Computed values

BaSrNiWO6 (No. 216) (temperature: 300, mass of: Sr, mass: 137.3) was studied in Boltzmann equation in r²SCAN+U, with Sr's mass set to 137.3, where its mean width of the phonons, as a share of their frequency, at 300 K by the Boltzmann equation in r2SCAN+U, with one element's mass changed equals 4.19 %, its share of the lattice thermal conductivity that is tunnelling between modes at 300 K by the Boltzmann equation in r2SCAN+U, with one element's mass changed equals 18.85 %, its share of the heat-carrying phonons' scattering that is by four-phonon collisions at 300 K by the Boltzmann equation in r2SCAN+U, with one element's mass changed equals 30.8 % and its free path beyond which half of the heat is carried at 300 K by the Boltzmann equation in r2SCAN+U, with one element's mass changed equals 2.0 nm. Within Boltzmann equation in r²SCAN+U, Ni7O8 (No. 225) (temperature: 300) (remark: without scattering by spins) is found to have a mean lattice thermal conductivity in r2SCAN+U at 300 K of 17.46 W/(m K), a lattice thermal conductivity in its worst direction at 300 K by the Boltzmann equation in r2SCAN+U of 17.46 W/(m K) and a ratio of the best direction's lattice thermal conductivity to the worst's at 300 K by the Boltzmann equation in r2SCAN+U of 1.00. Pd3Pb2Sb (No. 36) was studied in r²SCAN+rVV10, where its energy of formation equals -0.36 eV per atom. Ta2O5 (C2) was studied in HSE06 hybrid DFT, where its calculated band gap equals 3.89 eV. In the lab, Ta2O5 (phase not stated) shows a band gap of 4.0 eV (n-type). L12 Ni3Ge (Pm-3m) (spin-orbit: if heavy) was studied in phonons alone in r²SCAN, at 300 K, where its phonon-limited resistivity at 300 K in r2SCAN, with any correction for spin-orbit coupling equals 37.27 μΩ cm and its mean free path of electrons at 300 K in r2SCAN, with any correction for spin-orbit coupling equals 10.4 nm. a (11-20)-oriented SrPdAu4 surface (No. 187) was studied in r2SCAN meta-GGA, where its work function equals 4.22 eV. Ca3Zn2Ge3 (No. 63) was studied in r2SCAN meta-GGA, where its shear modulus equals 38 GPa and its Young's modulus equals 91 GPa. SnTe (No. 62) was studied in HSE06 hybrid DFT, where its calculated least direct gap equals 0.95 eV. Experiment gives SnTe (rock salt, Fm-3m) a band gap of 0.18 eV. Within r2SCAN meta-GGA, double perovskite Ba2ScTaO6 (Fm-3m) is found to have a density of 7.09 g/cm³, an energy above competing phases of -103 meV/atom and a cohesive energy of 6.81 eV/atom. a (011)-oriented Li2LaAu surface (No. 59) was studied in r2SCAN meta-GGA, where its surface energy equals 0.68 J/m². Y2Ni3In5 (No. 36) was studied in r2SCAN meta-GGA, where its volume equals 19.7 Å³ per atom. Mg2CdZnSe4 (I-42m) was studied in HSE06 hybrid DFT, where its calculated band gap equals 2.68 eV. Within r²SCAN, intrinsic part, bands filled at 300 K, Hf9Mo4Co (P63/mmc) is found to have a spin Hall conductivity in r2SCAN with the spin along its own flow of 333 ħ/e S/cm and a spin Hall conductivity in r2SCAN of -182 ħ/e S/cm. Within r2SCAN meta-GGA, Mg2ZnTe3 (No. 9) is found to have a lattice thermal conductivity along a at 300 K by the Boltzmann equation in r2SCAN of 11.11 W/(m K), a lattice thermal conductivity along b at 300 K by the Boltzmann equation in r2SCAN of 10.23 W/(m K), a lattice thermal conductivity along c at 300 K by the Boltzmann equation in r2SCAN of 11.11 W/(m K), a free path beyond which half of the heat is carried at 300 K by the Boltzmann equation in r2SCAN of 266.7 nm, a mean lattice thermal conductivity with one isotope of each element at 300 K by the Boltzmann equation in r2SCAN of 11.05 W/(m K) and a share of the heat-carrying phonons' scattering that is by four-phonon collisions at 300 K by the Boltzmann equation in r2SCAN of 16.5 %. Within HSE06 hybrid DFT, Rb3BiO3 (No. 198) is found to have an energy of formation of -1.29 eV per atom. tetrarooseveltite (BiAsO4) was studied in r²SCAN+rVV10, where its density equals 7.68 g/cm³, its energy above competing phases equals -148 meV/atom and its cohesive energy equals 4.34 eV/atom. When it is measured, the density is 7.64 g/cm³ (tetrarooseveltite, scheelite type, from X-ray cell). LiZrAs (P4/nmm) was studied in r²SCAN+D4, where its net moment equals 0.00 μB per atom. Within Boltzmann equation in r²SCAN+rVV10, In3AsSe3 (No. 8) is found to have a share of the lattice thermal conductivity that is tunnelling between modes at 300 K by the Boltzmann equation in r2SCAN of 2.99 %, a ratio of the best direction's lattice thermal conductivity to the worst's at 300 K by the Boltzmann equation in r2SCAN of 2.35, a lattice thermal conductivity in its worst direction at 300 K by the Boltzmann equation in r2SCAN of 1.47 W/(m K), a mean width of the phonons, as a share of their frequency, at 300 K by the Boltzmann equation in r2SCAN of 1.90 % and a mean lattice thermal conductivity in r2SCAN with dispersion forces at 300 K of 2.32 W/(m K). Li4CaGa (No. 74) was studied in r2SCAN meta-GGA (remark: relaxed again into space group Imma), where its phonon-limited resistivity at 300 K along the best direction in r2SCAN equals 26.77 μΩ cm. Within DFT (PBEsol), Pr3AsSe2 (No. 71) is found to have an energy to lift an f electron into the empty bands, in the Hubbard-I limit of 4.4 eV. Within r²SCAN, from the optical spectrum, TiTa3 (Amm2) is found to have a plasma energy of the free electrons of 5.47 eV. Within HSE06 hybrid DFT, orthorhombic Gd2TiO5 is found to have a calculated least direct gap of 5.25 eV. Within r2SCAN meta-GGA, AgGaTeSe (Cc) is found to have a calculated band gap of 0.76 eV. Ca3Nb4O12F2 (R-3m) was studied in HSE06 hybrid DFT, where its net moment equals 0.00 μB per atom.